Simulation summary

Within r2SCAN+U, LiCr(CO3)2 in R-3 (temperature: 300) (remark: without scattering by spins) is found to have a r2SCAN+U Boltzmann-transport lattice thermal conductivity κl along the highest-κ direction at room temperature of 13.58 W/m-K, an average lattice thermal conductivity of the isotopically pure crystal at room temperature (BTE, r2SCAN+U) of 10.57 W/m-K, a lattice thermal conductivity along the a axis at room temperature from the Boltzmann transport equation with r2SCAN+U of 13.58 W/m-K, a r2SCAN+U phonon thermal conductivity in the b direction at room temperature from the Boltzmann transport equation of 13.58 W/m-K and a lattice thermal conductivity along the c axis at room temperature (BTE, r2SCAN+U) of 4.30 W/m-K.
NaAgCo2O4 in P-3m1 (temperature: 300) was studied in r2SCAN+U, where its r2SCAN+U Boltzmann-transport lattice thermal conductivity κl along the highest-κ direction at room temperature equals 59.63 W/m-K, its average lattice thermal conductivity of the isotopically pure crystal at room temperature (BTE, r2SCAN+U) equals 44.53 W/m-K, its four-phonon scattering fraction for heat-carrying modes at room temperature from the Boltzmann transport equation with r2SCAN+U equals 8.3 %, its phonon mean free path at 50% cumulative lattice thermal conductivity at room temperature (BTE, r2SCAN+U) equals 52.4 nm, its lattice thermal conductivity along the a axis at room temperature from the Boltzmann transport equation with r2SCAN+U equals 59.63 W/m-K and its r2SCAN+U phonon thermal conductivity in the b direction at room temperature from the Boltzmann transport equation equals 59.63 W/m-K.
FeF4 in R-3c (temperature: 300) was studied in r2SCAN+U (remark: without scattering by spins), where its r2SCAN+U Boltzmann-transport lattice thermal conductivity κl along the highest-κ direction at room temperature equals 2.85 W/m-K, its average lattice thermal conductivity of the isotopically pure crystal at room temperature (BTE, r2SCAN+U) equals 2.23 W/m-K, its lattice thermal conductivity along the a axis at room temperature from the Boltzmann transport equation with r2SCAN+U equals 1.92 W/m-K, its r2SCAN+U phonon thermal conductivity in the b direction at room temperature from the Boltzmann transport equation equals 1.92 W/m-K and its lattice thermal conductivity along the c axis at room temperature (BTE, r2SCAN+U) equals 2.85 W/m-K.
Within r2SCAN+U, K2Ti3O7 in P21/m (temperature: 300) is found to have a r2SCAN+U Boltzmann-transport lattice thermal conductivity κl along the highest-κ direction at room temperature of 5.77 W/m-K, an average lattice thermal conductivity of the isotopically pure crystal at room temperature (BTE, r2SCAN+U) of 3.88 W/m-K, a four-phonon scattering fraction for heat-carrying modes at room temperature from the Boltzmann transport equation with r2SCAN+U of 6.0 %, a phonon mean free path at 50% cumulative lattice thermal conductivity at room temperature (BTE, r2SCAN+U) of 35.9 nm, a lattice thermal conductivity along the a axis at room temperature from the Boltzmann transport equation with r2SCAN+U of 3.69 W/m-K and a r2SCAN+U phonon thermal conductivity in the b direction at room temperature from the Boltzmann transport equation of 5.77 W/m-K.
2H-CuCrO2 (temperature: 300) was studied in r2SCAN+U (remark: without scattering by spins), where its r2SCAN+U Boltzmann-transport lattice thermal conductivity κl along the highest-κ direction at room temperature equals 80.64 W/m-K, its average lattice thermal conductivity of the isotopically pure crystal at room temperature (BTE, r2SCAN+U) equals 71.85 W/m-K, its lattice thermal conductivity along the a axis at room temperature from the Boltzmann transport equation with r2SCAN+U equals 64.20 W/m-K, its r2SCAN+U phonon thermal conductivity in the b direction at room temperature from the Boltzmann transport equation equals 64.20 W/m-K and its lattice thermal conductivity along the c axis at room temperature (BTE, r2SCAN+U) equals 80.64 W/m-K. In experiments on CuCrO2 (R-3m), the thermal conductivity is 5.5 W/(m K) (polycrystal, 300 K).
CuPtO2 in Pmna (temperature: 300) was studied in r2SCAN+U (remark: without scattering by spins), where its r2SCAN+U Boltzmann-transport lattice thermal conductivity κl along the highest-κ direction at room temperature equals 57.43 W/m-K, its average lattice thermal conductivity of the isotopically pure crystal at room temperature (BTE, r2SCAN+U) equals 52.83 W/m-K, its lattice thermal conductivity along the a axis at room temperature from the Boltzmann transport equation with r2SCAN+U equals 57.43 W/m-K, its r2SCAN+U phonon thermal conductivity in the b direction at room temperature from the Boltzmann transport equation equals 42.03 W/m-K and its lattice thermal conductivity along the c axis at room temperature (BTE, r2SCAN+U) equals 55.51 W/m-K.
Na2PbNiO4 in C2/c (temperature: 300) was studied in r2SCAN+U (remark: without scattering by spins), where its r2SCAN+U Boltzmann-transport lattice thermal conductivity κl along the highest-κ direction at room temperature equals 4.99 W/m-K, its average lattice thermal conductivity of the isotopically pure crystal at room temperature (BTE, r2SCAN+U) equals 3.81 W/m-K, its lattice thermal conductivity along the a axis at room temperature from the Boltzmann transport equation with r2SCAN+U equals 3.33 W/m-K, its r2SCAN+U phonon thermal conductivity in the b direction at room temperature from the Boltzmann transport equation equals 3.13 W/m-K and its lattice thermal conductivity along the c axis at room temperature (BTE, r2SCAN+U) equals 4.64 W/m-K.
MnSc2GeO6 in R3 (temperature: 300) was studied in r2SCAN+U (remark: without scattering by spins), where its r2SCAN+U Boltzmann-transport lattice thermal conductivity κl along the highest-κ direction at room temperature equals 9.17 W/m-K, its average lattice thermal conductivity of the isotopically pure crystal at room temperature (BTE, r2SCAN+U) equals 8.63 W/m-K, its lattice thermal conductivity along the a axis at room temperature from the Boltzmann transport equation with r2SCAN+U equals 9.17 W/m-K, its r2SCAN+U phonon thermal conductivity in the b direction at room temperature from the Boltzmann transport equation equals 9.17 W/m-K and its lattice thermal conductivity along the c axis at room temperature (BTE, r2SCAN+U) equals 7.46 W/m-K.
Ni2SiO4 spinel (temperature: 300) was studied in r2SCAN+U (remark: without scattering by spins), where its r2SCAN+U Boltzmann-transport lattice thermal conductivity κl along the highest-κ direction at room temperature equals 28.06 W/m-K, its average lattice thermal conductivity of the isotopically pure crystal at room temperature (BTE, r2SCAN+U) equals 28.81 W/m-K, its lattice thermal conductivity along the a axis at room temperature from the Boltzmann transport equation with r2SCAN+U equals 28.06 W/m-K, its r2SCAN+U phonon thermal conductivity in the b direction at room temperature from the Boltzmann transport equation equals 28.06 W/m-K and its lattice thermal conductivity along the c axis at room temperature (BTE, r2SCAN+U) equals 28.06 W/m-K.
Within r2SCAN+U, Cs5NiO2(O2)2 in P1 (temperature: 300) (remark: without scattering by spins) is found to have a r2SCAN+U Boltzmann-transport lattice thermal conductivity κl along the highest-κ direction at room temperature of 2.52 W/m-K, an average lattice thermal conductivity of the isotopically pure crystal at room temperature (BTE, r2SCAN+U) of 1.29 W/m-K, a lattice thermal conductivity along the a axis at room temperature from the Boltzmann transport equation with r2SCAN+U of 2.52 W/m-K, a r2SCAN+U phonon thermal conductivity in the b direction at room temperature from the Boltzmann transport equation of 0.56 W/m-K and a lattice thermal conductivity along the c axis at room temperature (BTE, r2SCAN+U) of 0.43 W/m-K.
Within r2SCAN+U, Ni4VO5 in I4/m (temperature: 300) (remark: without scattering by spins) is found to have a r2SCAN+U Boltzmann-transport lattice thermal conductivity κl along the highest-κ direction at room temperature of 21.45 W/m-K, an average lattice thermal conductivity of the isotopically pure crystal at room temperature (BTE, r2SCAN+U) of 21.75 W/m-K, a lattice thermal conductivity along the a axis at room temperature from the Boltzmann transport equation with r2SCAN+U of 21.22 W/m-K, a r2SCAN+U phonon thermal conductivity in the b direction at room temperature from the Boltzmann transport equation of 21.22 W/m-K and a lattice thermal conductivity along the c axis at room temperature (BTE, r2SCAN+U) of 21.45 W/m-K.
Within r2SCAN+U, CuPt2TiO7 in P-1 (temperature: 300) (remark: without scattering by spins) is found to have a r2SCAN+U Boltzmann-transport lattice thermal conductivity κl along the highest-κ direction at room temperature of 12.87 W/m-K, an average lattice thermal conductivity of the isotopically pure crystal at room temperature (BTE, r2SCAN+U) of 10.82 W/m-K, a lattice thermal conductivity along the a axis at room temperature from the Boltzmann transport equation with r2SCAN+U of 11.20 W/m-K, a r2SCAN+U phonon thermal conductivity in the b direction at room temperature from the Boltzmann transport equation of 11.66 W/m-K and a lattice thermal conductivity along the c axis at room temperature (BTE, r2SCAN+U) of 8.24 W/m-K.